Computed values

At the r2SCAN level, SnCoHf in P-62m shows a ΔEf of -0.4 eV/atom.

According to r2SCAN+rVV10, Pa2TeCl8 in C2/m has an atomic volume of 35 Å³ per atom.

According to r2SCAN+rVV10, C14H20N2O in P-1 has a C 2p electron count per atom (filled states) of 2.8, a carbon 2p band centre (filled states only, valence band top at zero) of -4.97 eV, a H 1s electron count per atom (filled states) of 0.7, a hydrogen 1s band centre (filled states only, valence band top at zero) of -5.39 eV, an O 2p electron count per atom (filled states) of 4.6 and an oxygen 2p band centre (filled states only, valence band top at zero) of -3.53 eV.

According to HSE06, C₂₂H₂₀N₆NiS₄ in P-1 has a calculated energy band gap of 2.0 eV.

At the r2SCAN+SOC level, InF₂ in C2/c shows a hole-band spin splitting of 0.00 meV, a linear-in-k valence-band spin-splitting parameter of 0.00 eV Å, a conduction-electron spin splitting of 0.00 meV and a conduction-band spin-splitting coefficient α of 0.00 eV Å.

According to r2SCAN, YMg3Rh in P21/m has a stiffness matrix element C44 of 9.5 GPa, a stiffness matrix element C55 of 14.5 GPa, a stiffness matrix element C66 of 33.4 GPa, a stiffness matrix element C15 of -15.2 GPa, a stiffness matrix element C25 of -2.6 GPa and a stiffness matrix element C35 of 15.6 GPa.

At the r2SCAN+rVV10 level, K2InSn2Cl7 in Imm2 shows a ΔEf of -1.5 eV/atom.

According to r2SCAN, ZnFeY₂ in P4/mmm has a crystal density of 5.65 g/cm³.

At the r2SCAN level, GaCo₂Mg₃ in Fd-3m shows a m(Ga) of -0.03 μB.

According to r2SCAN+rVV10, ULiCsTe₃ in Cmcm has a ΔEf of -1.2 eV/atom.

According to r2SCAN+SOC, Nb₃LiO₈ in P2₁/c has a r2SCAN band gap with spin-orbit coupling of 3.59 eV. Experiment gives it a band gap of 3.71 eV (powder, diffuse reflectance).

At the r2SCAN level, Ga₂FeLa in Cmmm shows a N(EF) of 0.36 per eV per atom.

According to r2SCAN, KNaCaSn in F-43m has an atomic volume of 31 Å³ per atom.

At the r2SCAN+U level, NpScLaO₆ in P-31c shows an average Bader charge of La of 2.28 e, an average Bader charge of Sc of 2.09 e, an average Bader charge of Np of 2.81 e and an average Bader charge of O of -1.20 e.

According to HSE06, MnY₂SrN₄ in Cmcm has a calculated energy band gap of 0.0 eV.

According to r2SCAN, Zn₂Rh₃Mn in Cmmm has a minimum Rh–Zn interatomic distance of 2.58 Å and a minimum Mn–Rh interatomic distance of 2.59 Å.